Computed values

formula, space group, functional, average volume per atom [Å3/atom], experiment
CdTi₄N₃, "P6₃/mmc, no. 194", LDA, 11.2, -
LaCu3Cr4O12, Im-3, r2SCANh, 9.7, -
Ca₇ZnTa₃₂O₈₈, "C2, no. 5", r²SCAN, 12.9, -
Ag16Ga8B8OS31, P1, r2SCANh, 18.5, -
Cs₁₂Pb₁₁GaBr₂₄Cl₁₂, "P1, no. 1", r²SCAN, 37.3, -
MgMo₂O₄, "Fd3̄m, no. 227", r²SCAN, 11.6, -
ScInTe₃, "Cmc2₁, no. 36", optB86b-vdW, 32.6, -
V2O5, Pnma, r2SCAN+D4, 12.5, "V2O5 (Pmmn): volume = 12.80 Å³/atom (292 K, diffraction)"
β-Li₃AsO₄, -, PBE0, 10.4, -
LaPdCd, P-62m, r²SCAN, 23.9, -
Nb₂MoO₈, "P1, no. 1", r2SCAN+rVV10, 14.0, -
LiNiVO₄, "P4₁22, no. 91", r2SCAN+U, 9.8, -
Ca₂FeRuB₂, "P4̄m2, no. 115", r2SCAN+rVV10, 18.8, -
W₂NCl₉, "P2₁/c, no. 14", r2SCAN+rVV10, 24.6, -
Mg₁₆Cr₇N₂₄Se, "Pm, no. 6", r²SCAN, 11.8, -
TaPd₆Cd, "P4/mmm, no. 123", r²SCAN, 15.5, -